DFT results

crystal	symmetry	system	functional	remark	result	observed
H2SeO3	P1	at 6 GPa	r²SCAN+D3(BJ)	-	CBM effective mass 0.93 mₑ	-
NaCuTaNbO6	R3	-	SevenNet-l3i5 (machine-learned potential)	-	V/N 12 Å³ per atom	-
KScSn2O6	Amm2	-	MACE-MPA-0 (machine-learned potential)	-	V/N 14 Å³ per atom	-
BaPt5	P6/mmm	(0001) biaxial strain, ε = -1.5%	r2SCAN meta-GGA	-	DOS near E_F (about ±0.2 eV) 0.567 states/eV per atom; elastic strain energy 6.766 meV atom⁻¹; mean in-plane normal stress in the tension-positive convention -3.638 GPa	-
ordered Rb0.5Na0.5MgF3	P4/mmm	-	GGA-PBEsol	-	V/N 13 Å³ per atom	-
hexagonal delafossite copper scandium oxide	-	-	GGA-PBEsol	-	V/N 13 Å³ per atom	volume 12.77 Å³/atom (100 K, diffraction)
Cd2HgTe3	P3m1	-	PBEsol+D3(BJ)	-	V/N 33 Å³ per atom	-
ordered AsSbSe0.5Te2.5	Pm	(001) biaxial strain, ε = -1%	GW (G₀W₀@PBE)	doubtful: the k-points may have missed a band edge, or a crossing of bands	calculated minimum direct band gap 0.300 eV	-
ordered HfGe0.5Si0.5O4	I-4m2	-	B3LYP	-	calculated E_g 7.2 eV	-
Si2N2O	Cmc21	-2.4% biaxial strain in the (010) plane	PET-OMAD-S+D3(BJ) (machine-learned potential)	without LO-TO splitting	highest phonon wavenumber at q = 0 (without LO–TO splitting) 1078 cm⁻¹	-
SrPbHf2O6	Amm2	-	GGA-PBEsol	-	formation energy from the elements -3.1 eV/atom	-
AuAgSn3	C2	+4.5% [100] uniaxial strain	SevenNet-l3i5 (machine-learned potential)	-	V/N 24 Å³ per atom	-
KBa2Co3O6	Fmm2	-	r2SCAN meta-GGA	-	magnetic moment 0.2 μB per atom	-
wurtzite cadmium telluride	P6_3mc	+3% (0001) biaxial strain, out-of-plane dimension fixed	revPBE	-	harmonic average of the effective mass of holes over crystal directions 0.127 mₑ; elastic strain energy 14.55 meV atom⁻¹; mean in-plane normal stress in the tension-positive convention 1.955 GPa	unstrained CdTe (F-43m): hole mass 0.72 mₑ (of the heavy hole)
Ga2ScIn3N6	C2	-	DFT-LDA	-	CBM effective mass 0.14 mₑ	-
ZrNiSi2	Pmm2	-	SCAN	doubtful: it includes the strain energy of another functional's geometry	formation energy from the elements -0.5 eV/atom	-
ordered AlP0.5As0.5	P-4m2	strained +1.8% in shear between [100] and [001]	DFT-LDA	-	lowest Γ-point phonon frequency excluding acoustic modes (imaginary reported as negative) 118.9 cm⁻¹	-
Ca3SiTe	P-6m2	-	r2SCAN meta-GGA	-	formation energy from the elements -0.9 eV/atom	-
SrVP2	Cmce	-	r2SCAN meta-GGA	-	formation energy from the elements -0.8 eV/atom	-
TiSi2O6	C222	-	GGA-PBEsol	-	harmonic average of the effective mass of holes over crystal directions 2.101 mₑ	-
ordered Hf0.75Ti0.25N	Pm-3m	in the Hf3ZrN4 lattice	r2SCAN meta-GGA	-	calculated E_g 0.0 eV	-
Cd4Zn2S3Se3	P3m1	+0.75% biaxial strain in the (0001) plane	DFT-LDA	-	calculated minimum direct band gap 0.342 eV	-
Cu6S3SeTe2	P3m1	-	GGA-PBE	-	theoretical density 5.468 g/cm³; mean nearest-neighbour distance 2.343 Å; lattice parameter a 3.795 Å; lattice parameter c 19.76 Å; average Cu-site bond length (4 nearest neighbors) 2.387 Å	-
hcp palladium	P6_3/mmc	-	PET-MAD-S 1.6 (machine-learned potential)	-	V/N 15 Å³ per atom	Pd (Fm-3m): volume 14.75 Å³/atom (diffraction)
Ba2ScNbS6	Fm-3m	-	r2SCAN meta-GGA	-	theoretical density 4.151 g/cm³; mean nearest-neighbour distance 2.651 Å; lattice parameter a 9.892 Å; average S-site bond length (2 nearest neighbors) 2.473 Å	-
Ti3VC4	Pm-3m	-	SevenNet-0 (machine-learned potential)	-	formation energy from the elements -0.8 eV/atom	-
Hf2WVO8	Cmmm	+2% biaxial strain in the (100) plane, other dimensions held	DFT-LDA	-	calculated E_g 0.0 eV	-
TiCo2Al	P4/mmm	-2.4% [001] uniaxial strain	GGA-PBE	-	lowest Γ-point phonon frequency excluding acoustic modes (imaginary reported as negative) 194.5 cm⁻¹	-
ordered Sc0.5Al0.5N	P4/mmm	-	GGA-PBEsol	-	lowest Γ-point phonon frequency excluding acoustic modes (imaginary reported as negative) 183.2 cm⁻¹	-
NbSe2	-	sheet, +1.2% biaxial strain in its plane	PET-MAD-S 1.6 (machine-learned potential)	-	lowest Γ-point phonon frequency excluding acoustic modes (imaginary reported as negative) 106.9 cm⁻¹	-
xanthoconite (silver thioarsenite)	-	-3% [001] uniaxial strain	mBJ	-	CBM effective mass 1.27 mₑ	-
ordered W0.75Mo0.25Se1.5Te0.5	Pmm2	-1% [001] uniaxial strain	PBE+D3(BJ)	-	V/N 21 Å³ per atom	-